Benchmark for layered perovskite Rb2MnF4

Lattice constant a. Calculations give 4.213 Å with PBEsol, 4.228 Å with r2SCAN and 4.259 Å with HSE06. Experiment gives 4.23 Å (K2NiF4 type, single crystal, 300 K, X-ray diffraction).

Lattice constant c. Calculations give 13.94 Å with HSE06, 13.84 Å with r2SCAN and 13.73 Å with PBEsol. In the lab it is 13.888 Å (K2NiF4 type, single crystal, 300 K, X-ray diffraction), 13.92 Å (K2NiF4 type, single crystal, 300 K, X-ray diffraction) and 13.77 Å (tetragonal K2NiF4 type).

Density. Calculations give 4.114 g/cm³ with PBEsol, 3.964 g/cm³ with HSE06, 4.12 g/cm³ with r2SCAN+U+rVV10, 4.05 g/cm³ with r2SCAN, 4.14 g/cm³ with r2SCAN+rVV10, 4.08 g/cm³ with r2SCANh and 4.03 g/cm³ with r2SCAN+U. In the lab it is 3.987 g/cm³ (K2NiF4 type, X-ray density) and 3.95 g/cm³ (K2NiF4 type, 293 K, pycnometry).

Néel temperature. Calculations give 33 K with r2SCAN+U and 33 K with r2SCAN+U fit to orders, Monte Carlo. Measurements give 38.4 K (neutron diffraction), 38.5 K and 38 K.